{"formula": "orthorhombic ZnGeN2", "sg": "Pna21", "case": "-3% biaxial strain in the (001) plane", "xc": "PET-OMat-S (machine-learned potential)", "energy relative to the unstrained structure [meV atom⁻¹]": 26.05, "mean in-plane stress (negative in compression) [GPa]": -12.41}
{"formula": "MgCdZn2S4", "sg": "Pm", "xc": "DFT (PBE)", "electron band mass [m_0]": 0.18}
{"formula": "ordered Ge0.9Si0.1", "sg": "I-4m2", "case": "+2.25% shear strain between [100] and [001]", "xc": "DFT (PBE)", "energy relative to the unstrained structure [meV atom⁻¹]": 2.038, "shearing stress [GPa]": 1.214}
{"formula": "WMoSi4", "sg": "Cmme", "xc": "DFT (PBE)", "average volume per atom [Å³ per atom]": 13.7}
{"formula": "MgO2", "sg": "Fm-3m", "experiment": "MgO2 (Pa-3): optical gap = 4.41 eV (nanostructure, UV-Vis absorption)", "xc": "DFT (PBE)", "calculated band-gap energy [eV]": 0.00}
{"formula": "In2GaAlO6", "sg": "R3", "case": "+1% uniaxial strain along [0001]", "xc": "mBJ", "reciprocal of the direction-averaged inverse hole effective mass [m_0]": 2.071}
{"formula": "ordered Hg0.5Zn0.5Se", "sg": "R3m", "case": "+2% biaxial strain in the (0001) plane", "xc": "PBEsol+D3(BJ)", "remark": "doubtful: so small a gap may close between the k-points", "calculated band-gap energy [eV]": 0.08}
{"formula": "LiZnAuSn", "sg": "F-43m", "xc": "optB88-vdW", "remark": "doubtful: it includes the strain energy of another functional's geometry", "formation energy per atom [eV atom⁻¹]": -0.20}
{"formula": "L10 PdPt", "xc": "PET-OMat-S (machine-learned potential)", "average volume per atom [Å³ per atom]": 15.4}
{"formula": "Sc2TaNbO8", "sg": "P2", "xc": "GW (G0W0@PBE)", "calculated direct gap Eg,dir [eV]": 5.418}
{"formula": "Ba2SrTi3O9", "sg": "P-3m1", "xc": "rigid-ion Morse (force field)", "remark": "without LO-TO splitting", "highest Γ-point phonon frequency [1/cm]": 760}
{"formula": "ordered Sn0.5Si0.5O2", "sg": "Cmmm", "case": "+4.5% shear strain between [100] and [010]", "xc": "PET-OMat-S (machine-learned potential)", "energy relative to the unstrained structure [meV atom⁻¹]": 4.317, "shearing stress [GPa]": 3.179}
{"formula": "B2 MgAg", "sg": "Pm-3m", "case": "-1.5% uniaxial strain along [110]", "xc": "PET-OMAD-S (machine-learned potential)", "energy relative to the unstrained structure [meV atom⁻¹]": 0.849, "uniaxial stress (tension positive) [GPa]": -0.968}
{"formula": "PdCoNi2", "sg": "F-43m", "xc": "DFT (r2SCAN)", "average volume per atom [Å³ per atom]": 12.1}
{"formula": "ordered W0.5Mo0.5O3", "sg": "Imma", "xc": "PET-OMAD-S (machine-learned potential)", "average volume per atom [Å³ per atom]": 13.9}
{"formula": "β-Ga2O3", "sg": "C2/m", "case": "+2% biaxial strain in the (100) plane", "experiment": "unstrained Ga2O3 (beta, monoclinic, C2/m): band gap = 4.6 eV (powder, 300 K, diffuse reflectance)", "xc": "PBE+D3(BJ)", "calculated band-gap energy [eV]": 2.08}